When Al1 In1 Sb2 (P4̄m2) (-2.25% equibiaxial strain in (001)) is calculated with r2SCAN, the volume per atom is 31 A^3/atom. When O3 Sc2 (C2/m) is calculated with rigid-ion Morse (force field), the volume per atom is 12 A^3/atom. As measured, O3 Sc2 (Ia-3) has a volume of 11.89 Å³/atom (296 K, diffraction). When bcc Au is calculated with PW91 (remark: doubtful), the density of states within about 0.2 eV of the Fermi energy is 0.281 states/eV per atom. When Ti2NbTaSi4 (Pmmm) (+1.6% biaxial strain in the (010) plane, other dimensions held) is calculated with PBE, the mean NN distance is 2.624 Å, the shortest Si–neighbor distance in the first coordination shell is 2.607 Å and the longest center-to-vertex distance in the Si coordination polyhedron is 3.003 Å. We ran PBEsol on Ba3B2As4 (P212121) (at 6 GPa) and found that its longest center-to-vertex distance in the B coordination polyhedron is 1.883 Å and its dilatation ΔV/V is -15.94 %. We ran GLLB-SC on Al4AsP3 (P-43m) (-0.75% biaxial strain in the (111) plane) and found that its theoretical band-gap energy is 2.3 eV. We ran SCAN on an isolated sheet of Pb4 S2 Se1 Te1 and found that its theoretical band-gap energy is 1.4 eV. When Ge3 N8 Si3 (Pm) is calculated with PBEsol, the conduction-band effective mass is 0.38 m0.